Calculations on tetragonal MnCoSn4 [I422] (+2.25% biaxial strain parallel to (110), zero out-of-plane strain) with GGA-PBE (remark: doubtful) yield a theoretical band gap of 0.00 eV.

With HSE06@PBE, we obtain for a two-dimensional (2D) nanosheet of molybdic anhydride (under an in-plane biaxial strain of +2%) a theoretical band gap of 3.79 eV.

Calculations on monoclinic ordered Zr0.5Ti0.5V2Si6 [P2] with MACE-MPA-0 (machine-learned potential) yield a lowest optical phonon at the zone centre (negative if imaginary) of 152.2 cm⁻¹.

Calculations on trigonal B2NSb [P3m1] (+2% (0001) biaxial strain) with r²SCAN yield a volume of 12.5 Å³ per atom.

Calculations on hexagonal ordered InTe0.5Se0.5 [P-6m2] with rSCAN yield a theoretical band gap of 0.36 eV.

With revTPSS, we obtain for monoclinic Ru2Ni2CuAl5 [P2/m] (remark: doubtful: it includes the strain energy of another functional's geometry) a formation energy of -0.61 eV per atom.

Calculations on monoclinic BaMgF2Br2 [Cm] with PET-MAD-S 1.6 (machine-learned potential) yield a formation energy of -3.10 eV per atom.

With HSE06@PBE, we obtain for cubic Cs3MoF6 [Fm-3m] (at 15 gigapascals) a theoretical band gap of 3.94 eV.

Calculations on PbNbO3 [Pm-3m] (on the lattice of BaNbO3) with DFT-LDA yield a density of states within about 0.2 eV of the Fermi level of 0.396 states/eV per atom.

Calculations on Sr2CrN3 [P-1] (at 3 GPa) with GGA-PBEsol yield a mean electron effective mass of 1.16 electron masses.

With GGA-PBEsol, we obtain for rhombohedral CaHgFe4O8 [R3m] (remark: doubtful: it includes the strain energy of another functional's geometry) a formation energy of -1.30 eV per atom.

With rev-vdW-DF2, we obtain for ReMo3S5Te3 [P3m1] a volume of 20.0 Å³ per atom.

With GGA-PBE, we obtain for trigonal Sb2AlAs3 [P3m1] a volume of 32.1 Å³ per atom.

Calculations on CoAg2Cu [Pmm2] with PET-OMat-S (machine-learned potential) yield a bulk modulus of 113 GPa.

Calculations on K2Te [Fm-3m] with GW (G₀W₀@LDA) yield a theoretical band gap of 3.56 eV.

Calculations on hexagonal ordered Hg0.5Zn0.5Se [P6_3mc] (lattice parameters set to HgZnS2 values) with Stillinger-Weber (force field) yield a bulk modulus of 91 GPa.

With GW (G₀W₀@PBEsol), we obtain for InGaAl2P4 [Pm] a theoretical band gap of 2.02 eV.

With SevenNet-0 (machine-learned potential), we obtain for LiNbO3-type zinc metatitanate [R3c] a formation energy of -2.40 eV per atom. Experimentally, ZnTiO3 (R-3) has a formation enthalpy of -309.1 kcal/mol, or -2.681 eV/atom (298 K).

Calculations on h-boron nitride [P6_3/mmc] (-2% axial strain in the [1-100] direction) with vdW-DF-C09 yield a volume of 8.4 Å³ per atom. Experimentally, unstrained BN (P63/mmc) has a volume of 9.04 Å³/atom (diffraction).

With PET-MAD-S 1.6 (machine-learned potential), we obtain for rhombohedral ordered HfSSe0.25Te0.75 [R3m] a volume of 27.0 Å³ per atom.

With GLLB-SC, we obtain for β-SnSe [Cmcm] (remark: doubtful: the k-points may have missed a band edge, or a crossing of bands) a theoretical band gap of 0.86 eV. Measurements on SnSe (Pnma) find a band gap of 0.9 eV (indirect).

Calculations on a two-dimensional (2D) nanosheet of aurous bromide (under an in-plane biaxial strain of -1%) with GGA-PBE (remark: without LO-TO splitting) yield a highest zone-center phonon frequency of 233 cm⁻¹.

Calculations on Zr2S3Se [P3m1] with PBE+D3(BJ) yield an elastic constant C13 of 9.39 GPa, an elastic constant C33 of 46.89 GPa and an elastic constant C44 of 13.01 GPa.

Calculations on monoclinic TaNb2VO10 [Pm] (+2% axial strain in the [010] direction) with PBEsol+U (remark: doubtful: the differences between the cells may be largely numerical noise or rounding) yield a hole mass (harmonic mean over directions) of 2.441 m_e.

Calculations on cubic Cs2CuBiCl6 [Fm-3m] (at 4 gigapascals) with GGA-PBEsol yield a theoretical band gap of 0.84 eV.

With GGA-PBEsol, we obtain for hexagonal Zr2SiO3 [P-6m2] a density of 5.536 g/cm³, a mean distance to the nearest neighbour of 2.266 Å, a lattice constant a of 3.053 Å, a lattice constant c of 9.606 Å and a mean distance from the Si site to its 14 nearest neighbours of 2.950 Å.

Calculations on trigonal TaSi2CGe2 [P3m1] with PET-OMAD-S (machine-learned potential) yield a volume of 15.3 Å³ per atom.

With r²SCAN, we obtain for MoSSe [P-6m2] a theoretical band gap of 0.70 eV. When MoSSe (P3m1) is measured, the band gap is 1.96 eV (film, 1 layer, 13 K, scanning tunnelling spectroscopy).

Calculations on monoclinic ordered Ga0.25Sc0.25In0.5N [Cm] with r²SCAN yield a mean distance from the Ga site to its 6 nearest neighbours of 2.200 Å.

Calculations on rhombohedral VBiAl2O6 [R3] (lattice parameters set to ScBiAl2O6 values) with GGA-PBEsol yield a density of states within about 0.2 eV of the Fermi level of 0.547 states/eV per atom, a spin polarisation near the Fermi level of 100 % and a largest spin moment on one atom of 1.862 μB.

Calculations on tetragonal AgS [I4_1/acd] with GGA-PBEsol (remark: doubtful) yield a density of states within about 0.4 eV of the Fermi level of 0.406 states/eV per atom.

With GGA-PBE, we obtain for tetragonal Pb2TiSnO6 [P4/mmm] (at 15 gigapascals) a volume of 12.3 Å³ per atom.